Computed values

Crystal & Space group & System & experimental value & Method & Volume [Å³/atom] \\
\hline
In$_4$Al$_2$La$_3$ & C2/m & - & - & PET-OMAD-S (machine-learned potential) & 26.0 \\
UNa$_2$F$_8$ & I4/mmm & - & - & DFT-r2SCAN & 14.4 \\
Y$_5$N & R-3m & -0.75% axial strain in the [1-100] direction & - & DFT-PBEsol & 25.5 \\
TaZrHfO$_6$ & Cmcm & - & - & DFT-r2SCAN & 10.6 \\
WNbTaS$_6$ & Cm & - & - & r²SCAN+D3(BJ) & 19.3 \\
K2BaMnV2O8 & P-3m1 & -1% biaxial strain in the (11-20) plane & unstrained K2BaMnV2O8 (P-3m1): volume = 15.02 Å³/atom (293 K, diffraction) & DFT-PBEsol & 14.2 \\
In$_3$Co$_3$Pd$_2$ & P-62m & - & - & DFT-PBEsol & 16.0 \\
Bi$_2$Se$_3$ & C2/m & pressure: 1 GPa & Bi2Se3 (R-3m) at ambient pressure: volume = 28.38 Å³/atom (diffraction) & GFN1-xTB (tight binding) & 24.1 \\
CaGeO$_3$ wollastonite & P-1 & +1.6% (001) biaxial strain & unstrained CaGeO3 (P-1): volume = 14.31 Å³/atom (diffraction) & rigid-ion Morse (force field) & 14.7 \\
CrCsSe$_2$ & R-3m & - & - & OFR2 & 25.4 \\
Mg$_2$GeO$_4$ & Cmc2$_1$ & - & Mg2GeO4 (Fd-3m): volume = 10.01 Å³/atom (diffraction) & rigid-ion Morse (force field) & 9.6 \\
Sc$_4$C$_3$ & I-43d & -1.6% (110) biaxial strain & - & r²SCAN-L & 13.1 \\